First-principles data

Formula & Space group & Case & Method & Remark & Result & experiment \\
\hline
cubic Co$_3$NiSi$_8$ & Pm$\bar{3}$m & neutral Si$_{\mathrm{Co}}$ center, 24-atom supercell, referenced to the pure elements & GGA-PBE & doubtful: it includes the strain energy of another functional's geometry & ΔE$_f$ 3.5 eV & - \\
Ag & Fm-3m & (001) surface, 14.2 Å film & rev-vdW-DF2 & - & DOS within ~0.2 eV of E$_F$ 0.239 states/eV per atom & - \\
orthorhombic GeSi$_2$O$_6$ & C222 & - & r²SCAN & - & calculated bandgap 5.4 eV & - \\
monoclinic In$_2$GaAlP$_4$ & Cm & neutral V$_{\mathrm{P}}$ center (site 7 of 8), 32-atom supercell & LDA & doubtful & net magnetic moment of the simulation cell (spin only) 0.179 Bohr magnetons; largest single-site spin moment (m$_{max}$) 0.036 Bohr magnetons & - \\
InAl2GaO6 & Cm & - & GGA-PBE & - & electron effective mass 0.29 m₀ & - \\
triclinic In$_{10}$Al$_2$AsPSb$_{10}$ & P1 & - & GGA-PBE & doubtful: it includes the strain energy of another functional's geometry & alloy formation enthalpy from the Cm parent compounds In$_5$AlPSb$_5$ and In$_5$AlAsSb$_5$ 0.090 meV per atom & - \\
orthorhombic PbSiGe$_2$ & Pmn2$_1$ & - & PET-OMAD-S (machine-learned potential) & - & cell volume per atom 26 Å^3/atom & - \\
tetragonal TiBrCl & P4/nmm & (100) slab, 11.5 Å slab & GGA-PBE & - & CBM depth below vacuum 3.9 eV & - \\
monoclinic Al$_6$AsP$_2$Sb$_3$ & Cm & - & PET-OMAD-S (machine-learned potential) & - & cell volume per atom 25 Å^3/atom & - \\
zinc-blende scandium(III) nitride & - & (110) slab, 6.8 Å slab & HSE06 & - & calculated smallest valence-to-conduction band gap at the same k-point 2.636 eV & bulk ScN (rock-salt, Fm-3m): smallest direct gap 2.1 eV \\
monoclinic SiGe$_2$N$_4$ & P2$_1$/m & neutral V$_{\mathrm{Ge}}$ center (site 2 of 2), 28-atom supercell & GGA-PBEsol & - & calculated width of the largest electronic gap close to E$_F$ 2.122 eV; calculated E$_{gap}$ (HOMO-LUMO) 0.000 eV & - \\
epsilon-indium(II) selenide & - & 2D sheet, 3-layer & PBE+D3(BJ) & - & electron effective mass 0.14 m₀ & - \\
orthorhombic Ti$_3$Sn & - & (001) slab, 7.0 Å slab & PET-MAD-S 1.6 (machine-learned potential) & - & surface energy per unit area 1.7 J m-2 & - \\
corundum V2O3 & R-3c & - & PBEsol+U & - & largest single-site spin moment (m$_{max}$) 1.946 Bohr magnetons & ordered moment 1.2 μB (for V) \\
Ga2PSb & - & (11-20) film, about 8 Å thick ({110} on the underlying cubic axes), with Bi for the outermost Sb & GGA-PBE & - & ionization potential (IP) 4.6 eV & - \\
zinc-blende SiGe & F$\bar{4}$3m & - & GGA-PBE & - & longitudinal sound velocity v$_l$ (polycrystalline) 6.261 km s⁻¹; polycrystalline shear wave velocity 3.823 km s⁻¹; θ$_D$ from elastic constants 447.9 K & - \\
orthorhombic tin monocarbide & Pnnm & - & PET-MAD-S 1.6 (machine-learned potential) & - & cell volume per atom 16 Å^3/atom & - \\
Al4AsSb3 & R3m & (11-20) surface, 6.4 Å film & HSE06 & - & ionization potential (IP) 5.5 eV & - \\
tetragonal BaLi$_2$GeS$_4$ & I$\bar{4}$2m & (100) slab, 16.7 Å slab & vdW-DF-cx & - & ionization potential (IP) 6.0 eV & - \\
rhombohedral GeSb$_2$Se$_4$ & R3m & - & LDA & - & calculated bandgap 0.2 eV & - \\
orthorhombic MnVO$_4$ & Cmmm & (100) slab, 12.6 Å slab & GGA-PBEsol & - & surface energy per unit area 0.8 J m-2 & - \\
IrCuAl4 & R-3m & (11-20) surface, 8.3 Å film & GGA-PBE & - & average nearest-neighbour interatomic distance 2.478 angstrom; height difference between the highest and lowest nuclei in the film 6.127 angstrom; smallest interatomic separation 2.453 angstrom & - \\
trigonal Zr$_2$NbN$_3$ & P$\bar{3}$m1 & (10$\bar{1}$0) slab, 5.5 Å slab & GGA-PBEsol & - & DOS within ~0.2 eV of E$_F$ 0.659 states/eV per atom & - \\
MgZnBi4O12 & Pm & - & r²SCAN & - & formation energy per atom -1.1 eV per atom & - \\
Mo3Al & Immm & (010) surface, 6.6 Å film & LDA & doubtful: it includes the strain energy of another functional's geometry & surface energy per unit area 2.8 J m-2 & - \\
hexagonal Re$_2$C & P6$_3$/mmc & Mn$_{\mathrm{Re}}$ center, 1 out of 16 & RPBE & - & DOS within ~0.4 eV of E$_F$ 0.286 states/eV per atom & - \\
orthorhombic PdPtCd$_4$Mg$_2$ & Pmm2 & - & GGA-PBE & - & cell volume per atom 19 Å^3/atom & - \\
Pb3ZrTi2O9 & P4mm & neutral Pb vacancy (site 3 of 3), 30-atom cell, from the pure elements & GGA-PBEsol & - & ΔE$_f$ 5.0 eV & - \\
vacancy-ordered double perovskite rubidium hexachlorotellurate(IV) & - & - & LDA & - & calculated bandgap 2.4 eV & optical gap 2.38 eV (300 K, diffuse reflectance) \\
tetragonal Ba$_3$Si$_4$ & P4$_2$/mnm & - & MACE-MPA-0 (machine-learned potential) & - & formation energy per atom -0.4 eV per atom & formation enthalpy -354.9 kJ/mol (powder, Knudsen effusion vapour pressures) \\
In5Al3P7As & Cm & - & PW91 & doubtful: it includes the strain energy of another functional's geometry & formation energy per atom -0.4 eV per atom & - \\
rhombohedral MgZnO$_2$ & R$\bar{3}$m & (10$\bar{1}$0) slab, 4.3 Å slab & GGA-PBEsol & - & calculated smallest valence-to-conduction band gap at the same k-point 0.888 eV & MgZnO2 (alloy, P63mc): band gap 4.5 eV (film) \\